Computed values

* As2In3P (P3m1, trigonal): PBEsol formation energy -0.2 eV per atom
* Au3Ga (Pm-3m, cubic): PET-OMAD-S (machine-learned potential) formation energy -0.1 eV per atom
* Al2LuO6Sc (I-42m, tetragonal): PBE formation energy -3.2 eV per atom
* Cl3P (P63, hexagonal): LDA (remark: doubtful: it includes the strain energy of another functional's geometry) formation energy -0.8 eV per atom
* Ta2Nb3TiC6 (Pm): PET-OMat-S (machine-learned potential) formation energy -0.6 eV per atom
* O4VW (Pc, monoclinic): PBEsol formation energy -2.3 eV per atom
* CuO6Zn5 (Cm, monoclinic): PBE formation energy -1.2 eV per atom
* PtSiTi (F222, orthorhombic): revPBE formation energy -0.6 eV per atom
* M-YTaO4 (C2/c): PBEsol formation energy -3.3 eV per atom; vs experimental value: formation enthalpy = -2067 kJ/mol, or -3.571 eV/atom (powder, 298 K, oxide melt solution calorimetry)
* HfTiN2 (R3m): r2SCAN+rVV10 (remark: doubtful: it includes the strain energy of another functional's geometry) formation energy -1.7 eV per atom
* O9Pb3Ti2Zr (Cmmm, orthorhombic): r2SCAN formation energy -2.6 eV per atom
* LiBaLaTeO6 (F-43m): r2SCAN formation energy -2.5 eV per atom
* ZrSi (Cmmm): r2SCAN formation energy -0.6 eV per atom; vs experimental value: ZrSi (phase not stated): formation enthalpy = -35 kcal/mol (298 K)
* Co2AgAl3 (Cm): WC (remark: doubtful: it includes the strain energy of another functional's geometry) formation energy -0.2 eV per atom
* HfO4Zr (P21, monoclinic): PBE (remark: doubtful: it includes the strain energy of another functional's geometry) formation energy -3.5 eV per atom
* Hf2O9Pb3Sn (P4mm, tetragonal): PBEsol formation energy -2.2 eV per atom
* SSe3Te2Zn6 (P3m1, trigonal): optB88-vdW formation energy -0.6 eV per atom
* GaNi5Zn4 (P4/m, tetragonal): PET-OMat-S (machine-learned potential) formation energy -0.3 eV per atom
* TiHfO4 (Pmma): PBE formation energy -3.2 eV per atom; vs experimental value: TiHfO4 (orthorhombic alpha-PbO2 type, disordered, Pbcn): formation enthalpy = -2034 kJ/mol (powder, 298 K, oxide-melt solution calorimetry with tabulated oxide enthalpies)
* Ga2PF (R3m): LDA (remark: doubtful: it includes the strain energy of another functional's geometry) formation energy -1.0 eV per atom
* SiC (Pmma): PBE+D3(BJ) (remark: doubtful: it includes the strain energy of another functional's geometry) formation energy 0.5 eV per atom; vs experimental value: SiC (phase not stated): formation enthalpy = -65.3 kJ/mol (298 K, marked uncertain)
* S5TaV (Pm, monoclinic): LDA formation energy -0.8 eV per atom
* AgI6K2Lu (Fm-3m, cubic): PBEsol formation energy -1.3 eV per atom
* CaSnS3 (P4mm): PBE formation energy -0.9 eV per atom